According to MS-B86bl, HfPtS4 [No. 12] (remark: doubtful: it includes the strain energy of another functional's geometry) has a formation energy of -0.87 eV per atom. According to N12, a neutral Ge vacancy in SnGeSi2O8 [No. 10] (48-site supercell) has a calculated maximum bandgap in the neighbourhood of the Fermi energy of 2.469 eV and a calculated energy gap between occupied and unoccupied states of 0.000 eV. According to HSE06, a thin (11-20)-oriented layer of NbInS2 (approximately 8 Å thick, with Sb on the outermost Nb sites) (remark: doubtful) has a vacuum work function of 4.67 eV. At the AM05 level, a neutral Pd vacancy (site 2 of 5) in ZrPd14In [No. 123] (32-site supercell) shows an electronic density of states near the Fermi level (within about 0.4 eV) of 1.072 states/eV per atom. At the HSE06 level, a neutral Mn vacancy (site 2 of 2) in MgMn2P2O8F2 [P-1] (30-atom cell) shows a calculated maximum bandgap in the neighbourhood of the Fermi energy of 0.992 eV, a calculated energy gap between occupied and unoccupied states of 0.140 eV, a net spin magnetization integrated over the cell of 3 Bohr magnetons and a maximum site-projected spin moment of 3.455 Bohr magnetons. At the SevenNet-l3i5 (machine-learned potential) level, V11Cr [Cmmm] shows a V/N of 13.2 A^3/atom. According to PBEsol, the (001) surface of RuNiGeSi [P21] (9.3 Å film) has a surface energy of 2.02 J m-2. According to r2SCAN, SrHfIr2Al [No. 119] has a formation energy of -0.80 eV per atom. At the r2SCAN level, Bi on the Te site (next to 1 Cd and 3 Hg) in Cd3HgS2Te2 [No. 160] (1 in every 8 substituted) (remark: doubtful: the moment doesn't fit the electron count, so bands are partly filled on this k-mesh) shows a net spin magnetization integrated over the cell of 0.630 Bohr magnetons and a maximum site-projected spin moment of 0.151 Bohr magnetons. At the PBEsol level, ScHfIr2 [No. 123] shows a lowest q = 0 optical phonon frequency ν_opt (minus sign if imaginary) of 83.19 cm⁻¹. According to r2SCAN, the (100) facet of KLiCrO4 [No. 82] (d_slab = 5.5 Å) has an E_vac − E_VBM of 5.97 eV. At the r2SCAN level, Ba4FeCuO4F4 [Cmmm] shows a net spin moment of 0.21 μB per atom. At the MACE-MPA-0 (machine-learned potential) level, a neutral Fe-on-Ni antisite defect (site 4 of 4) in MnFePd2Ni4 [No. 25] (32-atom supercell, referenced to the pure elements) shows an E_form of 0.26 eV. At the LDA level, As on the Pt site in Pt2In3 [No. 164] (1 in every 12 substituted) (remark: doubtful: it includes the strain energy of another functional's geometry) shows a ΔE_sub of 2.09 eV. At the OFR2 level, Sc substituting for Zr in Ruddlesden-Popper Ba2ZrO4 [I4/mmm] (1 in 5) shows a calculated maximum bandgap in the neighbourhood of the Fermi energy of 3.309 eV and a calculated energy gap between occupied and unoccupied states of 0.000 eV. According to HLE17, L21 HfAu2In has an electronic density of states near the Fermi level (within about 0.4 eV) of 0.372 states/eV per atom. According to PBEsol, M'-yttrium tantalate has a formation energy of -3.37 eV per atom. When it is measured, the formation enthalpy is -2067 kJ/mol (M' monoclinic, powder, 298 K, oxide melt solution calorimetry with literature oxide enthalpies). According to r2SCAN, the (100) facet of Hf2Zn2Ga [No. 127] (d_slab = 6.4 Å) has a vacuum work function of 3.66 eV. According to r2SCAN+SOC, the (001) facet of Au2Pd3Sn2 [No. 12] (d_slab = 13.0 Å) has a calculated band-gap energy of 0.00 eV. At the HSE06 level, Sc on the Nb site in rocksalt niobium carbide (1 in every 16 substituted) shows an electronic density of states near the Fermi level (within about 0.4 eV) of 0.306 states/eV per atom. According to HSE06, the (11-20) facet of Fe3Co2Ni [No. 156] (d_slab = 7.3 Å) (remark: not the ground state) has a maximum site-projected spin moment of 3.366 Bohr magnetons. At the PBEsol level, a neutral interstitial H atom in SrCuO6I [No. 149] (27-atom supercell, referenced to the pure elements) (remark: doubtful: two programs disagree under PBEsol) shows an E_form of -0.97 eV. At the HSE06 level, the (100) facet of BaBF5 [No. 31] (d_slab = 12.4 Å) shows a surface energy of 0.32 J m-2. At the HSE06 level, the (0001) facet of Sc4IrNi2 [No. 166] (d_slab = 14.4 Å) shows a vacuum work function of 2.72 eV. At the HSE06 level, Ba2CaB2Se3S3 [No. 1] shows a calculated band-gap energy of 2.86 eV. According to PET-MAD-S 1.6 (machine-learned potential), the (010) facet of Ti2Ta4Nb [No. 2] (d_slab = 12.2 Å) has a surface energy of 2.55 J m-2. According to HSE06, Cr substituting for Si in SiN2 [Pa-3] (1 in 16) has a ΔE_sub of 2.88 eV. At the r2SCAN level, a neutral O vacancy (site 1 of 6) in HfTi2O6 [No. 1] (36-site supercell) shows a maximum site-projected spin moment of 0.491 Bohr magnetons. At the PBEsol+DMFT level, Nb on the Bi site in bismuth oxytelluride [No. 139] (1 in every 10 substituted) shows a highest long-lived on-site d-electron moment in the paramagnetic (PM) phase of 0.773 Bohr magnetons and a largest instantaneous d-shell magnetic moment of 1.626 Bohr magnetons. At the LDA level, Zn on the Bi site (site 2 of 2) in Ge2Bi2Te5 [No. 160] (1 in every 8 substituted) shows a ΔE_sub of -0.06 eV. At the PBEsol level, the (110) facet of Fe4Pt5Ni [No. 123] (d_slab = 7.6 Å) shows a surface energy of 2.53 J m-2. At the HSE06 level, Ga3Al2P4Sb [No. 8] shows a calculated band-gap energy of 1.42 eV.